Calculated properties

According to DFT (r2SCAN), Ag2Ti (I4/mmm, No. 139) has a net magnetic moment μ of 0.2 μB per atom.

At the PBEsol+SOC level, SnMnCu2OSe3 (Cm, No. 8) shows a net magnetic moment μ of 0.6 μB per atom.

At the DFT (r2SCAN) level, Mn3Al2Hf (P4/mmm, No. 123) (applied [100]–[001] shear of +1.8%) shows a net magnetic moment μ of 1.5 μB per atom.

At the DFT-PBEsol level, L12 Pt3Co ((001) biaxial strain, ε = +3%) shows a net magnetic moment μ of 0.7 μB per atom. Experimentally, unstrained Co0.25Pt0.75 (Pm-3m) has a saturation moment per atom of 0.61 μB.